Computed values

* wurtzite BN, ε_[11-20] = -1.2%, uniaxial: GFN1-xTB (tight binding) energy relative to the unstrained cell 2.362 meV/atom, uniaxial stress, positive in tension -10.77 GPa
* rhombohedral Pd₅Sn in No. 155: HSE06 volume 16 Å³/atom
* trigonal CaSn₂Se₃ in No. 164: RPA@r2SCAN formation energy -1.0 eV/atom
* orthorhombic Sr₂Ru₄Ge₂AsP in No. 38: PBEsol+DMFT largest lasting moment of a d shell in the paramagnet 0.076 μB, largest instantaneous moment of a d shell 1.431 μB, mass enhancement of the quasiparticles 1.114
* ZrMoSi2 in Pmm2: PBEsol formation energy -0.4 eV/atom
* monoclinic Zr₄Te₄SSe₃ in No. 8: TM (remark: doubtful: it includes the strain energy of another functional's geometry) formation energy -1.2 eV/atom
* CdHgSnGeAs4 in I-4: MS1 density of states within about 0.4 eV of the Fermi level 0.150 states/eV per atom, energy of mixing from Cd2SnGeAs4 and Hg2SnGeAs4 in the I-42m structure 0.996 meV/atom
* AlB2-type CrB₂: PBEsol volume 7 Å³/atom; vs observed: volume = 7.82 Å³/atom (diffraction)
* rhombohedral LiLaNCl in No. 160: r2SCAN (remark: doubtful) hole mass (harmonic mean over directions) 1.241 m_e
* AuYTe2 in R3m: rVV10 lowest optical phonon at the zone centre (negative if imaginary) 13.19 cm⁻¹
* rhombohedral Hf₃Ge₃N₈ in No. 166, under biaxial strain of +3% in the (11-20) plane: r2SCAN volume 12 Å³/atom
* orthorhombic HfPdPtAu in No. 22: PBEsol+DMFT largest lasting moment of a d shell in the paramagnet 0.000 μB, largest instantaneous moment of a d shell 0.762 μB, mass enhancement of the quasiparticles 1.004
* trigonal LiScTe₂ in No. 164: rSCAN volume 26 Å³/atom
* orthorhombic VNi₅ in No. 65: PBEsol elastic Debye temperature 521.7 K
* InGaAl4P2As4 in Cm, +3% biaxial strain in the (100) plane: r2SCAN lattice constant a 6.888 Å, lattice constant b 12.39 Å, lattice constant c 7.159 Å, density 3.787 g/cm³, mean distance to the nearest neighbour 2.437 Å, shortest distance from In to its first shell of neighbours 2.556 Å
* monoclinic K₂SiGeH₆ in No. 6: HSE06 calculated band gap 3.0 eV
* rock-salt InAs in Fm-3m, -4.5% uniaxial strain along [110]: HSE06 density of states within about 0.2 eV of the Fermi level 0.441 states/eV per atom, mean Fermi velocity 8.850 10⁵ m/s, uniaxial stress, positive in tension -3.669 GPa
* rhombohedral MgSe in No. 160, ε_[1-100] = +1%, uniaxial: PBEsol lowest optical phonon at the zone centre (negative if imaginary) 47.23 cm⁻¹, mean electronic relative permittivity 4.760, long-wavelength refractive index (mean over directions) 2.182; vs observed: unstrained MgSe (phase not stated): refractive index = 2.42 (at 589 nm); unstrained MgSe (rock-salt, Fm-3m): electronic permittivity = 5.95
* rhombohedral BaAuGe₂ in No. 166: PBEsol elastic constant C13 40.97 GPa, elastic constant C33 76.38 GPa, elastic constant C44 38.65 GPa, Drude plasma energy (mean over directions) 4.228 eV, Drude plasma energy (in the basal plane) 4.431 eV, Drude plasma energy (along c) 3.789 eV
* cubic GaNbO₄ in No. 216: HSE06 volume 25 Å³/atom; vs observed: GaNbO4 (C2): volume = 12.59 Å³/atom (diffraction)
* tetragonal AgNi₄Zn₅ in No. 123: MACE-MPA-0 (machine-learned potential) formation energy -0.2 eV/atom
* tetragonal TaGe in No. 109: r2SCAN volume 18 Å³/atom
* rhombohedral ordered K₀.₂Na₀.₈I in No. 166: r2SCAN+SOC formation energy -1.6 eV/atom
* NbTi3C2Si2 in Pmm2: HSE06 volume 14 Å³/atom